Simulation summary

With DFT-PBEsol, we obtain for PtNi4 (I4/m) (-3% uniaxial strain along [110]) a net moment of 0.58 μB per atom.
With PET-OMAD-S (machine-learned potential), we obtain for SnPbGe<sub>2</sub> (Pmc2<sub>1</sub>, no. 26) (+1.6% (001) biaxial strain, out-of-plane dimension fixed) a lowest optical phonon at the zone centre (negative if imaginary) of 24.60 cm⁻¹.
With DFT (LDA), we obtain for Ir<sub>4</sub>As<sub>4</sub>Te<sub>3</sub>Se (R3, no. 146) a hole mass (harmonic mean over directions) of 0.346 m_e.
Calculations on KRbLaYTe<sub>4</sub> (P2/m, no. 10) with DFT-PBEsol yield a longitudinal speed of sound in a polycrystal of 3.209 km/s, a transverse speed of sound in a polycrystal of 1.828 km/s and an elastic Debye temperature of 181.5 K.
Calculations on TiZn<sub>5</sub> (Cmmm, no. 65) (constrained to the HfZn<sub>5</sub> lattice) with DFT (r2SCAN) yield a mean distance to the nearest neighbour of 2.680 Å and a mean distance from the Ti site to its 12 nearest neighbours of 2.803 Å.
Calculations on Y2InSc3O6 (C2/m) with DFT-PBEsol yield a bulk modulus of 122 GPa.
With MS1, we obtain for TiV2Ir (F-43m) a volume of 13.9 Å³ per atom.
Calculations on TiNb<sub>5</sub>N<sub>6</sub> (P-62m, no. 189) with PET-OMat-S (machine-learned potential) yield a volume of 10.7 Å³ per atom.
Calculations on HfW<sub>2</sub>C<sub>3</sub> (P-3m1, no. 164) with SevenNet-l3i5 (machine-learned potential) yield a volume of 11.1 Å³ per atom.
With DFT (r2SCAN), we obtain for Cu2CdSiS4 (Pc) (on the lattice of Cu2ZnSiS4) (remark: without LO-TO splitting) a top optical phonon of 554 cm⁻¹.
Calculations on Cs<sub>2</sub>ZnGeTe<sub>4</sub> (I-42m, no. 121) (constrained to the Cs<sub>2</sub>ZnSnTe<sub>4</sub> lattice) with DFT (r2SCAN) (remark: without LO-TO splitting) yield a top optical phonon of 226 cm⁻¹.
Calculations on SiSn (R-3m, no. 166) ([0001] axis strained uniaxially by -1%) with DFT (r2SCAN) yield a volume of 27.0 Å³ per atom.
Calculations on HfW2O8 (P-3m1) with optB88-vdW (remark: without LO-TO splitting) yield a top optical phonon of 1027 cm⁻¹.
With PET-OMAD-S (machine-learned potential), we obtain for SrCaZnAs<sub>2</sub> (Cmc2<sub>1</sub>, no. 36) (+0.8% (100) biaxial strain) an energy relative to the unstrained cell of 0.772 meV/atom and a mean in-plane stress, positive in tension of 0.626 GPa.
Measurements on unstrained CeO2 (Fm-3m) find a volume of 13.19 Å³/atom (295 K, diffraction). With LAK, we obtain for ceria (CeO2) (Fm-3m) (+1% biaxial strain in the (111) plane) a volume of 13.9 Å³ per atom.
Calculations on TaCuPtPd (I-4m2, no. 119) with DFT-PBEsol yield a resistivity times mean free path, ρλ (mean over directions) of 10.70 10⁻¹⁶ Ω m², a resistivity times mean free path, ρλ (in the basal plane) of 8.157 10⁻¹⁶ Ω m², a resistivity times mean free path, ρλ (along c) of 28.38 10⁻¹⁶ Ω m², a Poisson's ratio (Hill average) of 0.374, a longitudinal speed of sound in a polycrystal of 4.585 km/s and a transverse speed of sound in a polycrystal of 2.054 km/s.